Computed values

At the HSE06@PBE level, a freestanding sheet of Bi2Te3 shows an electron affinity of 4.33 eV. According to DFT (PBEsol), InAlSb2 (R3m, no. 160) has a bulk modulus of 48 GPa. According to revTPSS, a freestanding sheet of MoO3 (+2.4% biaxial strain in its plane) has an ionization energy of 8.67 eV. According to PET-OMat-S (machine-learned potential), RuFe (R-3m, no. 166) (remark: not the ground state) has a bulk modulus of 128 GPa. According to PBE+D3(BJ), FeTaS4 (P-6m2, no. 187) has a lattice constant a of 3.233 Å, a lattice constant c of 11.44 Å, a density of 5.853 g/cm³ and a mean distance to the nearest neighbour of 2.366 Å. At the DFT (PBE) level, Al4C2Ge (R3m, no. 160) (at 3 GPa) shows a lattice constant a of 3.202 Å, a lattice constant c of 33.50 Å, a density of 3.426 g/cm³, a mean distance to the nearest neighbour of 2.118 Å, a shortest distance from C to its first shell of neighbours of 1.877 Å and a longest distance from C to its first shell of neighbours of 2.120 Å. At the DFT (PBEsol) level, perovskite SrBiO3 (+1.5% biaxial strain in the (001) plane) shows a volume of 15.7 Å³/atom. Measurements on unstrained SrBiO3 (P21/c) find a volume of 15.38 Å³/atom (diffraction). At the DFT (PBE) level, sanmartinite (ZnWO4) (+2% uniaxial strain along [010]) shows a volume of 11.5 Å³/atom. Measurements on unstrained ZnWO4 (P2/c) find a volume of 11.07 Å³/atom (293 K, diffraction). At the PET-MAD-S 1.6 (machine-learned potential) level, Ca4InBi (P4mm, no. 99) shows a formation energy of -0.65 eV/atom. At the DFT (LDA) level, FePt2Ni (Cmmm) shows a formation energy of -0.15 eV/atom. At the DFT (PBE) level, Pd shows a density of states within about 0.2 eV of the Fermi level of 2.243 states/eV per atom, a mean Fermi velocity of 2.780 10⁵ m/s, a shear modulus (Hill average) of 48.43 GPa, a Young's modulus (Hill average) of 132.7 GPa, an elastic constant C11 of 206.1 GPa and an elastic constant C12 of 153.1 GPa. When it is measured, the shear modulus is 43 GPa (polycrystal, coarse-grained, fully dense), the Young's modulus is 121 GPa (isotropic mean value), the C11 is 224 GPa (single crystal, 298 K) and the C12 is 176.04 GPa (fcc, single crystal, 300 K, adiabatic). At the optB88-vdW level, CdMnSSe (Cm, no. 8) shows a volume of 25.7 Å³/atom.